At the B3LYP level, ZnCd7S2Se4Te2 [Imm2] shows a theoretical band gap of 1.23 eV. At the HSE06+D3 level, dibismuth triselenide (Bi2Se3) [#164] shows a theoretical band gap of 1.11 eV. In the lab, Bi2Se3 (trigonal layered, R-3m) shows a band gap of 0.2 eV (optical measurement). At the HSE level, a (001) film of PtNi2 (about 11 Å thick) shows a theoretical band gap of 0.00 eV. At the HSE level, La3Cu2Zn [#123] shows a theoretical band gap of 0.00 eV.